| crystal | space group | functional | volume [Å³/atom] | measured |
|---|---|---|---|---|
| rhombohedral AgNiF3 | R-3 | r2SCAN meta-GGA | 13.4 | - |
| CaAuIn | P-62m | r2SCAN meta-GGA | 23.8 | CaAuIn (Pnma): volume 23.72 Å³/atom (diffraction) |